Calculated properties

compound  symmetry  case  theory  remark  result  experimental value
WTiS$_{2}$Se$_{2}$  P3m1  -  DFT (LDA)  -  density of states within about 0.2 eV of the Fermi level 0.275 states/eV per atom  -
zinc-blende tungsten carbide  -  -  DFT-PBEsol  -  density of states within about 0.2 eV of the Fermi level 0.488 states/eV per atom; mean Fermi velocity 4.671 10⁵ m/s; shear modulus (Hill average) 25.77 GPa; Young's modulus (Hill average) 75.00 GPa; elastic constant C11 339.9 GPa; elastic constant C12 249.5 GPa  WC (P-6m2): shear modulus 304 GPa (polycrystal, ultrasonic velocities to 14 GPa); WC (hexagonal, P-6m2): Young's modulus 708.04 GPa (293 K)
MgCu$_{2}$  I4/mmm  -  WC  -  density of states within about 0.2 eV of the Fermi level 0.306 states/eV per atom; mean Fermi velocity 10.50 10⁵ m/s  -
PbSiGe$_{2}$  P$\bar{4}$m2  -  DFT-PBE  -  density of states within about 0.2 eV of the Fermi level 0.102 states/eV per atom  -
Mg$_{2}$Zn  R32  -  revTPSS  -  density of states within about 0.2 eV of the Fermi level 0.321 states/eV per atom  -
LaRh$_{2}$Ge$_{2}$  I4/mmm  constrained to the LaNi$_{2}$Ge$_{2}$ lattice  DFT-PBE  -  density of states within about 0.2 eV of the Fermi level 0.646 states/eV per atom  -
Pt3Se4S2  R3  +1% biaxial strain in the (0001) plane  rev-vdW-DF2  doubtful  density of states within about 0.2 eV of the Fermi level 0.168 states/eV per atom  -
Ag$_{3}$Cu$_{3}$SnSb  Pmm2  (001) plane strained biaxially by +2%  DFT-PBE  -  density of states within about 0.2 eV of the Fermi level 0.222 states/eV per atom  -
calcium ruthenium trioxide  Pm$\bar{3}$m  constrained to the CaSnO$_{3}$ lattice  RPBE  -  density of states within about 0.2 eV of the Fermi level 0.324 states/eV per atom; spin polarisation near the Fermi level -37.43 %; largest spin moment on one atom 1.659 μB  -
CsKFe$_{4}$As$_{4}$  Cmmm  -  rSCAN  -  density of states within about 0.2 eV of the Fermi level 0.678 states/eV per atom; spin polarisation near the Fermi level 22.87 %; largest spin moment on one atom 1.677 μB  -
AgPdNi$_{2}$Si$_{4}$  Pm  -  DFT-PBEsol  -  density of states within about 0.2 eV of the Fermi level 0.336 states/eV per atom  -
RuCu3  P4/mmm  -  DFT-r2SCAN  -  density of states within about 0.2 eV of the Fermi level 0.763 states/eV per atom; mean Fermi velocity 4.414 10⁵ m/s  -
Ba2BiNbO6  P4/mmm  -  DFT-PBEsol  -  density of states within about 0.2 eV of the Fermi level 0.133 states/eV per atom  -
Pb$_{2}$Si$_{3}$C$_{3}$Sn$_{2}$  R3m  under an applied pressure of 12 GPa  DFT-PBEsol  -  density of states within about 0.2 eV of the Fermi level 0.271 states/eV per atom  -
PtPdSi  I$\bar{4}$m2  constrained to the PtNiSi lattice  DFT-PBEsol  -  density of states within about 0.2 eV of the Fermi level 0.393 states/eV per atom; mean Fermi velocity 6.931 10⁵ m/s  -
NiCuAl$_{2}$  P4/mmm  (001) plane strained biaxially by +3.6%  PW91  -  density of states within about 0.2 eV of the Fermi level 0.266 states/eV per atom; mean Fermi velocity 8.800 10⁵ m/s; energy relative to the unstrained cell 12.52 meV/atom; mean in-plane stress, positive in tension 4.347 GPa  -
CoFe  Pm-3m  -  WC  -  density of states within about 0.2 eV of the Fermi level 0.749 states/eV per atom; spin polarisation near the Fermi level -63.40 %; largest spin moment on one atom 2.711 μB  ordered moment 2.9 μB (for Fe, ordered alloy, neutron diffraction and magnetometer)
awaruite (Ni$_{3}$Fe)  -  -  DFT-PBE  -  density of states within about 0.2 eV of the Fermi level 0.727 states/eV per atom; mean Fermi velocity 3.348 10⁵ m/s; spin polarisation near the Fermi level -59.64 %; largest spin moment on one atom 2.939 μB  ordered moment 2.75 μB (for Fe, neutron diffraction)
Heusler VFe$_{2}$Al  -  -3% axial strain in the [001] direction  DFT-PBEsol  doubtful  density of states within about 0.2 eV of the Fermi level 0.106 states/eV per atom  -
MoReP$_{2}$  P$\bar{3}$m1  constrained to the MoHfP$_{2}$ lattice  SCAN  -  density of states within about 0.2 eV of the Fermi level 0.559 states/eV per atom  -
V$_{3}$Ge  Pm$\bar{3}$m  -  DFT-PBE  -  density of states within about 0.2 eV of the Fermi level 1.165 states/eV per atom  -
KSe4Cl  F-43m  at 4.5 GPa  DFT-PBE  -  density of states within about 0.2 eV of the Fermi level 1.038 states/eV per atom  -
ScMo$_{2}$Cr  P2/m  (100) plane strained biaxially by +1%  DFT-PBEsol  -  density of states within about 0.2 eV of the Fermi level 1.073 states/eV per atom; mean Fermi velocity 3.500 10⁵ m/s; energy relative to the unstrained cell 2.228 meV/atom; mean in-plane stress, positive in tension 2.415 GPa  -
platinum  Fm$\bar{3}$m  -  rSCAN  -  density of states within about 0.2 eV of the Fermi level 1.758 states/eV per atom; mean Fermi velocity 4.325 10⁵ m/s; shear modulus (Hill average) 49.02 GPa; Young's modulus (Hill average) 138.8 GPa; elastic constant C11 327.1 GPa; elastic constant C12 245.2 GPa  shear modulus 64 GPa (approximate, depends on sample preparation), Young's modulus 170 GPa (polycrystal, wire), C11 348.7 GPa (single crystal, 300 K, inelastic X-ray scattering), C12 251 GPa (cubic, single crystal, 298 K)